PET-OMat-S (machine-learned potential) run on Sc4C3P (R-3m) finished: volume = 14.2 Å³/atom
HSE06 run on 1T-palladium diselenide, +2% uniaxial strain along [1-100] finished: volume = 20.2 Å³/atom; vs expt.: unstrained PdSe2 (Pbca): volume = 21.20 Å³/atom (diffraction)
r²SCAN+SOC run on Sc₄RuCo (I422), at 4 GPa finished: density of states within about 0.2 eV of the Fermi level = 0.895 states/eV per atom
PBEsol run on Ta₃VMn₄Co₈ (Pm3̄m), +1.5% biaxial strain in the (111) plane, other dimensions held finished: theoretical band gap = 0.00 eV
r2SCAN run on Ba₅YC₆ (C2/m) finished: density of states within about 0.4 eV of the Fermi level = 1.071 states/eV per atom
SevenNet-l3i5 (machine-learned potential) run on PtNi₂Cd₄ (R3̄m) finished: elastic constant C44 = 25.51 GPa, Poisson's ratio (Hill average) = 0.396, longitudinal speed of sound in a polycrystal = 3.396 km/s, transverse speed of sound in a polycrystal = 1.410 km/s, elastic Debye temperature = 176.5 K
HSE06 run on BaYAlO₄ (Imma), on the lattice of BaScAlO4 finished: mean distance to the nearest neighbour = 2.037 Å, mean distance from the Y site to its 6 nearest neighbours = 2.226 Å
r2SCAN run on V₂Ga (Cmcm) finished: volume = 13.6 Å³/atom